Simulation summary

* Tl$_{3}$SbTe$_{3}$ [R3m]: DFT (r2SCAN) computed bandgap energy 0.5 eV
* InSe [R3m], at a pressure of 1.5 GPa: DFT (LDA) computed bandgap energy 0.2 eV; vs experiment: InSe (R3m) at ambient pressure: band gap = 1.35 eV (at an unstated temperature, from exciton peaks in transmission)
* WS$_{2}$, two-dimensional (2D) nanosheet, strained -1% along both in-plane axes: DFT-PBE computed bandgap energy 2.0 eV
* GeSe, two-dimensional (2D) nanosheet, strained -1.5% along both in-plane axes: hybrid DFT (HSE06) computed bandgap energy 1.0 eV